Computed values

Q: What does r2SCAN give for Cu3MnTe2Se2 in Cmm2?
A: The minimum optical phonon frequency ω_min at the Γ point (imaginary modes negative) is 61.17 1/cm.

Task: estimate the r2SCAN result for ScMnSb2 in P-3m1.
Answer: elastic stiffness coefficient c12 41.87 GPa, elastic stiffness coefficient c13 46.27 GPa, elastic stiffness coefficient c33 108.2 GPa, elastic stiffness coefficient c44 51.23 GPa, largest on-site spin moment 4.085 μ_B and polycrystalline Poisson's ratio ν (Hill average) 0.267

Q: What does WC give for BaBiSe2F in P4/nmm?
A: The electron band mass is 0.14 mₑ.

Task: estimate the PBEsol result for ZnSnPbSe3 in I4mm (at a pressure of 1 GPa) (remark: doubtful: the average over energy may be far from the value at the Fermi level itself, and can even change the other way).
Answer: density of states within about 0.2 eV of the Fermi energy 0.142 states/eV per atom

Q: What does PBEsol give for Co2CeSi2 in I4/mmm?
A: The mean atomic volume is 14.7 Å³ per atom.
As measured, it has a volume of 15.34 Å³/atom (diffraction).

Task: estimate the r2SCAN result for PdCoTi6 in Pm-3.
Answer: density of states within about 0.2 eV of the Fermi energy 1.351 states/eV per atom

Task: estimate the r2SCAN+rVV10 result for ordered Sn0.5Ge0.5O in Pc ((010) plane strained biaxially by -0.5%).
Answer: mean atomic volume 17.1 Å³ per atom

Q: What does r2SCAN give for Ni3Co3FeMn in Cccm ((001) plane strained biaxially by +1%)?
A: The mean atomic volume is 11.2 Å³ per atom.

Task: estimate the HSE06+D3 result for C4H12Ag2N4O8Pt in P21/c (at 2 GPa).
Answer: lattice parameter a 3.424 angstrom, cell length b 8.965 angstrom, unit cell dimension c 19.73 angstrom, crystal density 3.645 g cm⁻³, average distance from each atom to its closest neighbor 1.206 angstrom and minimum first-shell distance around H 1.010 angstrom

Q: What does DD-RSH-CAM+SOC give for Zn2PbO3 in Immm (at a pressure of 10 GPa)?
A: The calculated lowest direct bandgap is 2.992 eV.

Q: What does PET-OMat-S (machine-learned potential) give for SnCdBe4S6 in P2/m (remark: doubtful: it relaxed to a cell whose proportions differ from the given one's by over 8%)?
A: The mean atomic volume is 16.6 Å³ per atom.

Task: estimate the PBEsol result for Ba3CaGe2O9 in P-3m1 (on the lattice of Ba3CaSn2O9).
Answer: density of states within about 0.4 eV of the Fermi energy 0.749 states/eV per atom